rVV10 gives Pt on the Sc site (site 3 of 3) in B-type O3Sc2 (1 in 12) a net spin magnetisation per cell of 1 μB and a maximum local spin moment of 0.567 μB. N12-SX predicts that Br6CsSbSn in P312, trigonal has a calculated band gap of 3.31 eV. r²SCAN predicts that a neutral F vacancy (3-fold site) in CuF6Sr2 in Cmce, orthorhombic (36-atom cell, from the pure elements) (remark: doubtful: it includes the strain energy of another functional's geometry) has a formation energy of 4.34 eV. HSE06 predicts that AsMgPPd5Y in P4mm, tetragonal has an average DOS within approximately ±0.4 eV of the Fermi level of 0.184 states/eV per atom. PET-OMAD-S (machine-learned potential) gives PtTe in P42/mmc, tetragonal a cell volume per atom of 26.3 Å^3/atom. Measurements on PtTe (P63/mmc) find a volume of 19.93 Å³/atom (diffraction). HSEsol predicts that a (110) slab of AlCuPdZn (about 11 Å thick) has a calculated band gap of 0.00 eV. r²SCAN gives Ni on the Zn site in LaPt2Zn3 in P6/mmm, hexagonal (1 in 18) a cell parameter a of 5.440 Å, a lattice parameter c of 4.217 Å, an average bond length at the dopant site (8 nearest neighbors) of 2.634 Å and a relative variation of the volume per atom of -0.711 %. r²SCAN gives the (010) facet of As2Ca in P21/m, monoclinic (5.7 Å film) an ionization potential (IP) of 3.83 eV. SCAN+rVV10 gives Sn on the In site in ordered In0.5Ga0.5Sb in Pmc21, orthorhombic (1 in 8) (remark: doubtful: it includes the strain energy of another functional's geometry) an energy of substitution of 0.72 eV. r²SCAN gives a (11-20) slab of C2TaW (about 7 Å thick, with Nb for the outermost Ta) an average DOS within approximately ±0.2 eV of the Fermi level of 0.532 states/eV per atom. r²SCAN+rVV10+SOC gives the (100) facet of Ba2I2MgS2 in I4/mmm, tetragonal (7.4 Å film) an electron affinity of 2.35 eV. PBEsol predicts that Hf2ZrTl6Ga3 in Fmmm has a bulk modulus of 84 GPa.